Simulation summary

CaZn2Sb2 (P-3m1)
functional: HSE06
calculated bandgap energy: 0.51 eV
measured: band gap = 0.26 eV (polycrystal, thermal gap from the Seebeck maximum)

alpha-aluminum trifluoride (R-3c, No. 167)
functional: HSE06
calculated bandgap energy: 10.73 eV
measured: band gap = 11.0 eV (approximate value)

I6PSb (R3, No. 146)
functional: HSE06
calculated bandgap energy: 2.71 eV

LaS2Sc (R-3m, No. 166)
functional: r2SCAN
calculated bandgap energy: 0.00 eV

cubic perovskite rubidium germanium bromide
functional: HSE06
calculated bandgap energy: 0.89 eV
measured: RbGeBr3 (perovskite): band gap = 2.74 eV

hafnium oxydifluoride (R-3m, No. 166)
functional: HSE06
calculated bandgap energy: 4.86 eV

Cl4TiZr (P-6m2, No. 187)
functional: HSE06
calculated bandgap energy: 1.04 eV

KLi12NaS7 (P-6, No. 174)
functional: evGW0
calculated bandgap energy: 6.14 eV

molybdenum phosphide (P63/mmc, No. 194)
functional: PBEsol
calculated bandgap energy: 0.00 eV
measured: MoP (P-6m2): band gap = 0 eV (a metal, no gap)

AlO4RbSi (Pna21, No. 33)
functional: HSE06
calculated bandgap energy: 6.25 eV

MgP4 (P21/c)
functional: GW (G0W0@r2SCAN)
calculated bandgap energy: 1.32 eV

lead fluoroberyllate (I-42m, No. 121)
functional: DD-RSH-CAM with spin-orbit coupling
calculated bandgap energy: 7.81 eV